Computed values

formula & symmetry & case & functional & remark & result & measured \\
\hline
Ag7Cu & Cmmm & - & DFT (PBEsol) & - & density of states within about 0.4 eV of the Fermi level 0.256 states/eV per atom & - \\
CoCuSnBi & P3m1 & - & r²SCAN+SOC & - & density of states within about 0.4 eV of the Fermi level 0.606 states/eV per atom & - \\
AgAl5 & P-3m1 & (10-10)-oriented surface, 7.4 Å thick & HSE06 hybrid DFT & doubtful & density of states within about 0.2 eV of the Fermi level 0.297 states/eV per atom & - \\
Mg2SSe & I-42d & - & r2SCAN meta-GGA & - & calculated widest gap near the Fermi level 3.635 eV; calculated gap between filled and empty levels 3.635 eV & - \\
Sc4RhPd2Ga & R-3m & (10-10) surface, 6.7 Å film & r²SCAN+SOC & - & work function 3.44 eV & - \\
Ba2PtAuAl4 & - & (010)-oriented film, thickness t ≈ 8 Å (ordered-cell indices), Sn substitution at the outermost Al sites & DFT (PBEsol) & - & mean distance to the nearest neighbour 2.754 Å; height between the outermost atoms 6.911 Å; distance from a replaced site to the nearest atom of the rest of the film 2.706 Å & - \\
CaPtAs & Pmc21 & (110)-oriented surface, 11.7 Å thick & r²SCAN+rVV10+SOC & - & ionization potential 3.78 eV & - \\
Ba3Ta4O12 & Im-3m & Bi atom occupying a Ta lattice site (Bi_Ta), on 1 of 8 sublattice sites & OFR2 & doubtful: it includes the strain energy of another functional's geometry & substitution energy 5.35 eV & - \\
PtZn4Ag4 & Cm & - & PET-OMat-S (machine-learned potential) & doubtful: the cell and its end members may not have kept one structure & energy of mixing from PtZn8 and PtAg8 in the I4/mmm structure -52.48 meV/atom & - \\
BaH2TeO2F4 & Pmn21 & - & HSE06 hybrid DFT & - & lattice constant a 8.341 Å; lattice constant b 7.136 Å; lattice constant c 4.720 Å & a = 7.501, b = 8.652, c = 4.214 Å (300 K, X-ray diffraction, on the paper's own axes) \\
Ru3RhAl4 & P4/mmm & (110) surface, 4.2 Å film & r2SCAN meta-GGA & - & mean distance to the nearest neighbour 2.529 Å; distance between the film's outermost nuclei 2.155 Å; shortest distance between two atoms 2.521 Å & - \\
Ti2S3Te & Pm & - & rev-vdW-DF2 & - & calculated band gap 0.00 eV & - \\
RhPtCu2 & P4/mmm & Ga atom occupying a Pt lattice site (Ga_Pt), on 1 of 8 sublattice sites & r2SCAN meta-GGA & - & density of states within about 0.4 eV of the Fermi level 1.193 states/eV per atom & - \\
BaAuGa2 & Cmcm & (001)-oriented surface, 14.4 Å thick & WC & - & work function 2.77 eV & - \\
Ca3Pt3Ni2PdGe6 & F222 & - & HSE06 hybrid DFT & - & density of states within about 0.4 eV of the Fermi level 0.408 states/eV per atom & - \\
Cu2CdGeTe4 & Fmm2 & - & HSE06 hybrid DFT & - & calculated band gap 0.63 eV & - \\